Computed values

Formula & Space group & experiment & Functional & Remark & Result \\
\hline
NaAlGe & F-43m & NaAlGe (P4/nmm): volume = 21.46 Å³/atom (diffraction) & DFT-PBEsol & - & volume per atom 20.9 Å³ per atom \\
Au2CdSiS4 & Pmn2_1 & - & r2SCAN+SOC & doubtful: it includes the strain energy of another functional's geometry & formation energy -0.44 eV atom⁻¹ \\
Ru2ZnAl3 & Cmmm & - & vdW-DF-C09 & - & formation energy -0.48 eV atom⁻¹ \\
Nb2VMn & Fm-3m & - & DFT (LDA) & - & calculated energy gap 0.00 eV \\
ordered Sn0.125Ge0.125Si0.75 & Pm & - & vdW-DF2 & without LO-TO splitting & ω_max(Γ) 458 cm^-1 \\
ordered Hf0.5Zr0.5TaSi & Fmm2 & - & DFT-PBEsol & - & volume per atom 16.9 Å³ per atom \\
RuIrNi2Si8 & P4/mmm & - & PET-OMat-S (machine-learned potential) & - & shear modulus (VRH average) 44.41 GPa; isotropic Young's modulus in the Voigt–Reuss–Hill (VRH) scheme 121.5 GPa; elastic stiffness coefficient c11 188.8 GPa; elastic stiffness coefficient c12 129.5 GPa; elastic stiffness coefficient c13 134.1 GPa; elastic stiffness coefficient c33 209.0 GPa \\
LaNi2Si & R-3m & - & vdW-DF2 & - & average vF 4.215 10⁵ m/s \\